First-principles data

Formula  Space group  Case  observed  Theory  Remark  Calculated band gap [eV]
Rb6PbO5  I4mm  -  -  PBE0@PBE  -  3.17
Mg2CdWTe6  Imm2  -  -  GGA-PBEsol  -  0.00
Ni5CuSb2  Amm2  -  -  revPBE  -  0.00
AgMg2GaSe4  Pmn2_1  -  -  HSE06@PBE  -  2.51
BeSiAs2  R3m  -  -  HSE03  -  0.48
LaCuOSe  P4/nmm  biaxially strained by -1.5% in the (110) plane  unstrained LaCuOSe (P4/nmm): band gap = 2.8 eV (powder, diffuse reflectance absorption edge)  r2SCAN+D3(BJ)  -  1.81
Ga2NAs  P3m1  +1% biaxial strain in the (10-10) plane  -  GGA-PBE  -  0.00
Ga2SeS  -  ultrathin sheet  -  HSE06@PBE  -  3.18
MgSnSb2  R3m  -  -  HSE  -  0.00
KAu3O2  P-3m1  at the lattice parameters of RbAu3O2  -  HSE06@PBE  -  2.65
GaScN2  P3m1  -  -  DFT-LDA  -  0.84
HfTiN  Cmmm  ε_[010] = +2.4%, uniaxial  -  GGA-PBE  -  0.00
MgO  Fm-3m  -  band gap = 8.0 eV (NaCl type)  HSE06@PBE  -  6.24
zinc-blende HfC  -  -  -  HSE06@PBE  doubtful: the step to a band edge, which was taken from another method's bands, may not hold here  0.92
Cd2SnGeO6  R3  biaxially strained by -0.5% in the (0001) plane  -  GGA-PBE  -  0.63
LiAgCl2  R-3m  -  -  HSE06+D4  -  4.08
WHfO4  Cmmm  -  -  HSE  -  0.00
GeTiO4  P-3m1  -  -  HSE03  -  4.36
MgBi2TiO6  R-3  +3% biaxial strain in the (0001) plane, other dimensions held  -  B3LYP  -  4.23
YAlP2  P3m1  -  -  HSE03  -  1.94
SiSn  R3m  [1-100]–[11-20] shear strain: +3.6%  -  GGA-PBEsol  -  0.00
SnZnO2  P4mm  P = 2 GPa  -  PBE+D3(BJ)  -  1.00
CaCH2O3Cl  C2/m  -  -  HSE06@PBE  -  5.20
Sc2AlN3  I4/mmm  ε_[110] = +1%, uniaxial  -  r²SCAN  -  0.66